Task: estimate the r²SCAN+rVV10 result for PtSnTe4 (P2/m).
Answer: elastic constant (C46) -8.6 GPa

Task: estimate the r²SCAN+U result for Sr2Fe2(PO4)3F2 (P-1).
Answer: elastic constant (C44) 39.6 GPa, elastic constant (C55) 33.3 GPa, elastic constant (C66) 50.9 GPa, elastic constant (C14) 3.7 GPa, elastic constant (C15) 3.7 GPa and elastic constant (C16) -6.2 GPa

Task: estimate the DFT-r2SCAN result for Rh2ZnIn (P4/mmm).
Answer: elastic constant (C11) 262 GPa, elastic constant (C12) 142 GPa, elastic constant (C13) 144 GPa, elastic constant (C33) 273 GPa, elastic constant (C44) 98.8 GPa and elastic constant (C66) 102 GPa

Task: estimate the DFT-r2SCAN result for monoclinic BIT.
Answer: elastic constant (C44) 41.8 GPa, elastic constant (C55) 58.5 GPa, elastic constant (C66) 68.4 GPa, elastic constant (C15) -12.2 GPa, elastic constant (C25) 5.8 GPa and elastic constant (C35) -1.3 GPa

Task: estimate the DFT-r2SCAN result for Ba2Ag4Zn3Al (P-4m2).
Answer: elastic constant (C11) 82.6 GPa, elastic constant (C12) 24.9 GPa, elastic constant (C13) 47.9 GPa, elastic constant (C33) 61.5 GPa, elastic constant (C44) 20.5 GPa and elastic constant (C66) 1.7 GPa

Q: What does r²SCAN+rVV10 give for C7H3KN2O6 (C2/c)?
A: The elastic constant (C44) is 8.0 GPa, the elastic constant (C55) is 5.9 GPa, the elastic constant (C66) is 2.1 GPa, the elastic constant (C15) is -0.5 GPa, the elastic constant (C25) is 2.3 GPa and the elastic constant (C35) is -8.9 GPa.

Task: estimate the r²SCAN+rVV10 result for C16H15NO (P1).
Answer: elastic constant (C24) 1.1 GPa, elastic constant (C25) -1.3 GPa, elastic constant (C26) -1.1 GPa, elastic constant (C34) 0.3 GPa, elastic constant (C35) -0.6 GPa and elastic constant (C36) 0.2 GPa

Task: estimate the r²SCAN+rVV10 result for C8H34Co4N4O18P6 (P-1).
Answer: elastic constant (C45) 2.7 GPa, elastic constant (C46) 1.0 GPa and elastic constant (C56) 0.9 GPa

Q: What does DFT-r2SCAN give for Ca3Cu2Sn4 (C2/m)?
A: The elastic constant (C44) is 30.7 GPa, the elastic constant (C55) is 15.5 GPa, the elastic constant (C66) is 43.0 GPa, the elastic constant (C15) is 2.7 GPa, the elastic constant (C25) is 12.1 GPa and the elastic constant (C35) is -2.4 GPa.

Task: estimate the DFT-r2SCAN result for La3Re2O10 (C2/m).
Answer: elastic constant (C11) 214 GPa, elastic constant (C12) 92.5 GPa, elastic constant (C13) 94.5 GPa, elastic constant (C22) 270 GPa, elastic constant (C23) 116 GPa and elastic constant (C33) 147 GPa

Task: estimate the r²SCAN+rVV10 result for FeZr6Cl14 (Cmce).
Answer: elastic constant (C44) 23.8 GPa, elastic constant (C55) 19.3 GPa and elastic constant (C66) 10.6 GPa

Q: What does r²SCAN+rVV10 give for C3H14AgClN6OS3 (P-1)?
A: The elastic constant (C44) is 9.0 GPa, the elastic constant (C55) is 8.4 GPa, the elastic constant (C66) is 12.8 GPa, the elastic constant (C14) is 0.1 GPa, the elastic constant (C15) is -0.2 GPa and the elastic constant (C16) is -10.9 GPa.

Task: estimate the DFT-r2SCAN result for iridium disulphide (IrS2) (C2/m).
Answer: elastic constant (C46) -5.2 GPa

Task: estimate the DFT-r2SCAN result for Ba4Ir2Ga3 (C2/m).
Answer: elastic constant (C11) 47.6 GPa, elastic constant (C12) 34.3 GPa, elastic constant (C13) 23.1 GPa, elastic constant (C22) 77.5 GPa, elastic constant (C23) 23.7 GPa and elastic constant (C33) 54.1 GPa

Q: What does DFT-r2SCAN give for HfIrCu (Cmcm)?
A: The elastic constant (C44) is 61.4 GPa, the elastic constant (C55) is 94.2 GPa and the elastic constant (C66) is 67.1 GPa.

Task: estimate the DFT-r2SCAN result for Hf4Al11Si (Pmmm).
Answer: elastic constant (C44) 87.5 GPa, elastic constant (C55) 86.9 GPa and elastic constant (C66) 105 GPa

Q: What does DFT-r2SCAN give for RhPt2Zn6 (C2/m)?
A: The elastic constant (C44) is 68.7 GPa, the elastic constant (C55) is 45.4 GPa, the elastic constant (C66) is 84.7 GPa, the elastic constant (C15) is 29.0 GPa, the elastic constant (C25) is -13.2 GPa and the elastic constant (C35) is -10.5 GPa.

Task: estimate the DFT-r2SCAN result for Ag3AuIn3O8 (P-1).
Answer: elastic constant (C24) 2.5 GPa, elastic constant (C25) -4.5 GPa, elastic constant (C26) 3.6 GPa, elastic constant (C34) 8.1 GPa, elastic constant (C35) -17.2 GPa and elastic constant (C36) 2.6 GPa

Task: estimate the r²SCAN+U result for BaNi(SeO3)2 (C2/c).
Answer: elastic constant (C46) -9.6 GPa

Q: What does DFT-r2SCAN give for ordered In0.5Al0.5F2 (C2/c)?
A: The elastic constant (C44) is 56.5 GPa, the elastic constant (C55) is 19.2 GPa, the elastic constant (C66) is 34.0 GPa, the elastic constant (C15) is 15.5 GPa, the elastic constant (C25) is 2.5 GPa and the elastic constant (C35) is -15.7 GPa.

Task: estimate the r²SCAN+rVV10 result for ordered ZrSe0.5S1.5 (Pmn21).
Answer: elastic constant (C11) 134 GPa, elastic constant (C12) 27.9 GPa, elastic constant (C13) 8.8 GPa, elastic constant (C22) 133 GPa, elastic constant (C23) 9.0 GPa and elastic constant (C33) 34.1 GPa

Q: What does DFT-r2SCAN give for Y4Rh7Ga6 (Im-3m)?
A: The elastic constant (C11) is 183 GPa, the elastic constant (C12) is 101 GPa and the elastic constant (C44) is 69.2 GPa.

Q: What does DFT-r2SCAN give for LaCu2Ga5 (Immm)?
A: The elastic constant (C11) is 139 GPa, the elastic constant (C12) is 60.7 GPa, the elastic constant (C13) is 48.5 GPa, the elastic constant (C22) is 189 GPa, the elastic constant (C23) is 53.7 GPa and the elastic constant (C33) is 149 GPa.

Task: estimate the r²SCAN+rVV10 result for Tb4SiBr6 (Pbam).
Answer: elastic constant (C44) 10.2 GPa, elastic constant (C55) 8.4 GPa and elastic constant (C66) 27.4 GPa

Q: What does DFT-r2SCAN give for monobasic potassium phosphate (KH2PO4) (P-1)?
A: The elastic constant (C24) is 1.9 GPa, the elastic constant (C25) is 0.0 GPa, the elastic constant (C26) is 7.4 GPa, the elastic constant (C34) is 3.3 GPa, the elastic constant (C35) is 2.8 GPa and the elastic constant (C36) is -1.5 GPa.

Task: estimate the r²SCAN+rVV10 result for BaSeS (Cccm).
Answer: elastic constant (C44) 14.7 GPa, elastic constant (C55) 31.4 GPa and elastic constant (C66) 11.9 GPa

Task: estimate the r²SCAN+rVV10 result for chalcopyrite silver selenogallate (I-42d).
Answer: elastic constant (C11) 78.4 GPa, elastic constant (C12) 53.7 GPa, elastic constant (C13) 52.9 GPa, elastic constant (C33) 68.3 GPa, elastic constant (C44) 15.0 GPa and elastic constant (C66) 26.6 GPa
Measurements on it find a C11 of 80.1 GPa (inelastic neutron scattering), a C12 of 51.6 GPa (inelastic neutron scattering), a C13 of 52.6 GPa (inelastic neutron scattering), a C33 of 70.7 GPa (inelastic neutron scattering), a C44 of 21.2 GPa (inelastic neutron scattering) and a C66 of 24.7 GPa (inelastic neutron scattering).

Task: estimate the r²SCAN+rVV10 result for KSr2Cd2Sb3 (Pnma).
Answer: elastic constant (C44) 30.8 GPa, elastic constant (C55) 18.6 GPa and elastic constant (C66) 24.2 GPa

Q: What does DFT-r2SCAN give for Sc2MnNiGa4 (Amm2)?
A: The elastic constant (C44) is 39.9 GPa, the elastic constant (C55) is 74.4 GPa and the elastic constant (C66) is 94.5 GPa.

Task: estimate the DFT-r2SCAN result for W5As4 (I4/m).
Answer: elastic constant (C11) 297 GPa, elastic constant (C12) 156 GPa, elastic constant (C13) 113 GPa, elastic constant (C33) 296 GPa, elastic constant (C44) 114 GPa and elastic constant (C66) 129 GPa

Q: What does DFT-r2SCAN give for BaSr3Zr4O12 (Pm)?
A: The elastic constant (C44) is 89.6 GPa, the elastic constant (C55) is 84.6 GPa, the elastic constant (C66) is 86.4 GPa, the elastic constant (C15) is -0.4 GPa, the elastic constant (C25) is -4.1 GPa and the elastic constant (C35) is -5.1 GPa.

Q: What does DFT-r2SCAN give for VMoB3 (Cmcm)?
A: The elastic constant (C44) is 233 GPa, the elastic constant (C55) is 243 GPa and the elastic constant (C66) is 201 GPa.